crystal & symmetry & system & measured & functional & remark & result \\
\hline
ScTiBiAlO$_6$ & R3, rhombohedral & - & - & DFT (PBEsol) & - & net spin moment 0.07 μB/atom \\
Mo & - & - & volume 15.58 Å³/atom (diffraction) & DFT (PBEsol) & - & volume per atom 15.3 Å3/atom \\
InAlO$_3$ & R3m, rhombohedral & (10$\bar{1}$0)-plane biaxial strain: -0.75% & - & DFT (PBE) & - & total energy per atom referenced to zero strain 1.302 meV per atom; mean in-plane stress σ$_∥$ (positive = tensile) -2.236 GPa \\
La$_3$Sc$_2$N$_5$ & C2/m, monoclinic & - & - & MACE-MPA-0+D3(BJ) (machine-learned potential) & - & volume per atom 15.2 Å3/atom \\
ordered Hg$_{0.5}$Zn$_{0.5}$Se$_{0.5}$Te$_{0.5}$ & R3m, rhombohedral & - & - & MACE-MPA-0 (machine-learned potential) & - & bulk modulus K 41 GPa \\
c-TiS$_2$ & - & at 6 GPa & - & DFT (PBE) & - & minimum optical phonon frequency ω$_{min}$ at the Γ point (imaginary modes negative) 98.41 cm-1 \\
hcp Rh & P63/mmc & at 4.5 GPa & - & DFT (PBEsol) & without LO-TO splitting & highest phonon wavenumber at q = 0 (without LO–TO splitting) 265 cm-1 \\
ScInAlN3 & I4mm & +0.5% biaxial strain in the (001) plane & - & DFT (PBEsol) & - & volume per atom 10.9 Å3/atom \\